Q: What does rev-vdW-DF2 give for TaSi2C2Sn (space group P3m1)?
A: The density of states within about 0.2 eV of the Fermi level is 0.559 states/eV per atom.

Task: estimate the PBE result for hexagonal MnTe.
Answer: volume 23.5 Å³/atom
In experiments on it, the volume is 26.62 Å³/atom (diffraction).

Task: estimate the PBE result for Sc5Co2In4 (space group Pbam).
Answer: magnetic moment 0.00 μB/atom

Q: What does GFN1-xTB (tight binding) give for ordered Si0.5Ge0.5 (space group P6_3mc) (-4.5% biaxial (0001) strain at constant perpendicular cell length)?
A: The lowest optical phonon at the zone centre (negative if imaginary) is 37.68 cm⁻¹.

Task: estimate the PBEsol result for a two-dimensional crystal of GeSb2SeTe3 (ε_biax = +4% in plane) (remark: doubtful).
Answer: ionization potential 4.79 eV

Task: estimate the GFN1-xTB (tight binding) result for WMo2S6 (space group Cm) (uniaxially strained by +1.5% along [010]).
Answer: volume 17.5 Å³/atom

Task: estimate the MEAM (force field) result for Fe2Co3Ni3 (space group Pmmm).
Answer: lowest optical phonon at the zone centre (negative if imaginary) 144.1 cm⁻¹

Task: estimate the r2SCAN result for Pb3Mn2Si4O14 (space group P321).
Answer: magnetic moment 0.35 μB/atom

Task: estimate the r2SCAN result for MoCrO6 (space group Amm2) (+1.5% (001) biaxial strain).
Answer: volume 14.3 Å³/atom

Task: estimate the PET-MAD-S 1.6 (machine-learned potential) result for BaCdBiF (space group P4/nmm).
Answer: elastic constant C44 20.05 GPa, Poisson's ratio (Hill average) 0.293, longitudinal speed of sound in a polycrystal 2.813 km/s, transverse speed of sound in a polycrystal 1.521 km/s and elastic Debye temperature 168.5 K

Q: What does r2SCAN give for CdAl2O4 (space group I-4) (pressurized to 4 GPa)?
A: The electron effective mass is 0.38 m_e.

Task: estimate the PET-OMat-S (machine-learned potential) result for HfVSi (space group F-43m).
Answer: volume 19.0 Å³/atom